Simulation summary

Crystal; Space group; System; Functional; Volume [Å³/atom]; experiment
NaCl-type indium(II) selenide; -; -; AM05; 24.8; -
triclinic HfZrTiTeS5; P1, #1; -; r2SCAN+D3(BJ); 23.3; -
CdZn5S5Se; P3m1; -; PET-OMAD-S (machine-learned potential); 20.6; -
D019 MoIr3; -; -; AM05; 14.1; volume 14.29 Å³/atom (diffraction)
rhombohedral B4PAsSb2; R3m, #160; under uniaxial strain of -0.5% in the [11-20] direction; r²SCAN; 15.3; -
tetragonal Ag2ZnI4 (silver zinc iodide); P-42m, #111; -; PET-MAD-S 1.6 (machine-learned potential); 36.4; -
ZrRuSi2; R-3m; -; PBEsol; 15.4; -
orthorhombic La3CuGe3; Imm2, #44; -; HSE06; 25.0; -
monoclinic ordered BaZn0.5Cd1.5O3; C2, #5; -; PBEsol; 15.1; -
orthorhombic Hf2ZrGa3Al6; Fmmm, #69; -; MS-PBEl; 17.3; -
trigonal ZrSnS4; P-3m1, #164; 1/1 SL; LDA; 21.3; -
NaGaTe2; I-42d; -; SCAN; 33.6; -
cubic FeCoAl2; Fm-3m, #225; -; EAM (force field); 13.2; -
orthorhombic CuInSSe; I2_12_12_1, #24; -; LDA; 21.9; -
Cd4HgTe5; R3m; at 8 GPa; HSE06; 30.6; -
orthorhombic NaSe (disodium diselenide); Cmce, #64; -; LDA; 22.2; -
GeSn; Pmna; -; PET-OMAD-S (machine-learned potential); 28.3; -
rhombohedral Ga2AlB2N5; R3m, #160; -; HISS; 8.8; -
orthorhombic ZrSc2Pt3Pd3In3; Imm2, #44; +2% (100) biaxial strain; r²SCAN; 18.0; -
LuOBr; P4/nmm; -; r2SCAN+D3(BJ)-ATM; 19.7; volume 19.73 Å³/atom (293 K, diffraction)
Sr3CaBr8; I4/mmm; -1.5% uniaxial strain along [001]; r²SCAN; 32.6; -
monoclinic LuSc2Sn3O6; C2/m, #12; -; SevenNet-l3i5 (machine-learned potential); 15.6; -
tetragonal RbNaCdS2; I-4m2, #119; -; PET-OMat-S (machine-learned potential); 27.7; -
tetragonal GaAl4N2P3; I-4m2, #119; -3.6% (001) biaxial strain; PET-OMat-S (machine-learned potential); 15.5; -
cubic NbMn4Cd; F-43m, #216; -; PBEsol; 12.8; -
orthorhombic BaPt2Au3; Cmmm, #65; -; r2SCAN+D3(BJ)-ATM; 20.7; -
triclinic BeCu2SnSeS3; P1, #1; P = 5 GPa; HSE06; 18.2; -
L10 iron platinum; P4/mmm, #123; under uniaxial strain of +2% in the [100] direction; r2SCAN+rVV10; 13.9; unstrained FePt (P4/mmm): volume 13.80 Å³/atom (diffraction)
orthorhombic AgZnIn2; Amm2, #38; -; r²SCAN; 20.8; -
Cd4Bi6O13; Amm2; -; PBEsol; 15.6; -
monoclinic Zr2PbGeS6Se2; Cm, #8; P = 3 GPa; PET-OMat-S+D3(BJ) (machine-learned potential); 20.9; -
trigonal Ca3Cd2; P-3m1, #164; -; PET-MAD-S 1.6 (machine-learned potential); 32.7; -